DFT results

Crystal, Space group, Case, Functional, Remark, Result, measured
CuPt-ordered In0.5Ga0.5As, R3m, "(11-20) face, thickness t = 6.3 Å", HSEsol, -, theoretical minimum direct energy gap 1.290 eV, "bulk In0.5Ga0.5As (alloy, F-43m): band gap 0.75 eV"
Cd3Zn2S3Se2, R3m, -, r2SCAN+D3(BJ), -, conduction-band effective mass 0.14 m_0, -
Cd4H5F3, P-43m, -, GGA-PBE, doubtful: it includes the strain energy of another functional's geometry, mixing energy relative to CdF2 and CdH2 in the Fm-3m structure -10.34 meV atom⁻¹, -
ordered Hf0.25Zr0.75Se2, P-3m1, -, DFT-LDA, -, atomic volume 23.3 Å³/atom, -
TaPtS3Se, P3m1, "nitrogen at the sulfur position (N_S) (site 2 of 3), 1 in every 12 substituted", PW91, doubtful: it includes the strain energy of another functional's geometry, substitution energy E_sub 2.99 eV, -
ordered Ga0.75Al0.25N, Cmm2, "neutral gallium-on-aluminum antisite defect (Ga_Al), 32-atom supercell at +1% (110) epitaxial strain", DFT-LDA, -, average displacement of first-nearest-neighbor atoms away from the defect site 0.045 angstrom; max. displacement of host atoms 0.046 angstrom, -
ordered Ba0.5Sr0.5Au5, P6/mmm, -, r²SCAN, -, density of states within about 0.4 eV of the Fermi energy 0.354 states/eV per atom, -
Hf4CN3, Pm-3m, "neutral interstitial nitrogen (N_i), calculated in a cell of 32 atoms", r²SCAN, -, max. displacement of host atoms 0.223 angstrom, -
MnSb4, C2/m, "(110) face, thickness t = 7.9 Å", RPBE, -, total magnetic moment per atom 0.69 Bohr magnetons per atom, -
Co3Ag3Sb2, P4mm, "neutral vacancy on the silver sublattice (V_Ag) (next to 6 Ag, 2 Co and 4 Sb), calculated in a cell of 32 atoms", r2SCAN+rVV10, -, density of states within about 0.4 eV of the Fermi energy 0.548 states/eV per atom; spin polarisation near the Fermi level -49.73 %; total spin magnetic moment of the cell 19.6 μ_B; largest local magnetic moment (spin contribution) 2.087 μ_B, -
TaMoSe4, Cm, "2D slab, 2 monolayers", PBE+D3(BJ), -, vacuum work function 5.41 eV, -
LaCl3, P-3, "Br substituting for Cl, 1 in 18", HSE, -, theoretical largest eigenvalue gap in the neighborhood of the Fermi level 5.555 eV; theoretical highest occupied to lowest unoccupied eigenvalue gap 5.555 eV, undoped LaCl3 (P63/m): band gap 7.0 eV
MnFe2Ni3, P2/m, "(001) face, thickness t = 6.1 Å", GGA-PBEsol, -, density of states within about 0.2 eV of the Fermi energy 1.152 states/eV per atom; spin polarisation near the Fermi level -34.42 %; largest local magnetic moment (spin contribution) 2.845 μ_B, -
PbSnO2Cl2, Pc, -, rev-vdW-DF2, -, mean layer spacing 6.365 angstrom, -
Li3InCo2O6, C2/m, -, PBE+U, -, hole eff. mass (directional harmonic avg.) 1.726 m_0; maximum zone-centre vibrational frequency of the computational cell 563.8 cm-1; mixing energy relative to LiCoO2 and LiInO2 in the R-3m structure 50.47 meV atom⁻¹, -
ordered Bi2S1.5Te1.5, -, 2D slab, HSEsol, -, ionisation energy 6.25 eV, -
La3SiI5, P-1, -, r²SCAN, -, atomic volume 42.6 Å³/atom, -
LiCuO, C2/m, -, HSE, -, theoretical largest eigenvalue gap in the neighborhood of the Fermi level 2.748 eV; theoretical highest occupied to lowest unoccupied eigenvalue gap 2.748 eV, -
γ-brass Au5Cd8, -, -, GGA-PBE, doubtful, density of states within about 0.4 eV of the Fermi energy 0.226 states/eV per atom, -
ZrSiO4, Imm2, "at a (110) biaxial strain of -1.5%, indices referred to the ordered structure's axes", GGA-PBEsol, -, lattice constant a 5.742 angstrom; cell length b 5.946 angstrom; c-axis length 8.120 angstrom, -
ordered SnS1.25Se0.75, R3m, "neutral selenium-on-sulfur antisite defect (Se_S) (site 2 of 3), 24-atom cell, chemical potentials of the pure elements", MACE-MPA-0 (machine-learned potential), -, defect formation energy 0.10 eV, -
fluorite-type Al2Cu, Fm-3m, -, rev-vdW-DF2, -, theoretical VBM–CBM gap 0.00 eV, "Al2Cu (Al2Cu type, I4/mcm): band gap 0 eV (a metal, no gap)"
YRuBi, F-43m, "(110) face, thickness t = 9.4 Å", GGA-PBE, -, vacuum work function 3.55 eV, -
Ta2O5, Cmmm, "(010) surface, 19.5 Å film", GGA-PBEsol, -, ionisation energy 5.65 eV, -